Within GW (G0W0@r2SCAN), SnO (tin oxide) (No. 45) (start: r²SCAN) is found to have a calculated VBM–CBM gap of 2.45 eV. As measured, SnO (P4/nmm) has a band gap of 0.7 eV. Within r2SCAN+rVV10, K2NbO3Cl (Aem2) is found to have a mass density of 3.56 g/cc, a formation energy with respect to competing phases of 91 meV atom⁻¹ and an E_coh per atom of 5.22 eV atom⁻¹. the Pr-Pd-Hg-Bi compound PrPd2Hg6Bi (No. 139) was studied in a learned potential, Reuss's bound at 300 K, on a structure that the potential relaxed and DFT didn't, where its Reuss bulk modulus at 300 K from a machine-learning interatomic potential equals 72 GPa. LiB3 (lithium boride) (No. 127) was studied in r²SCAN, where its volume per atom equals 9.2 Å3/atom.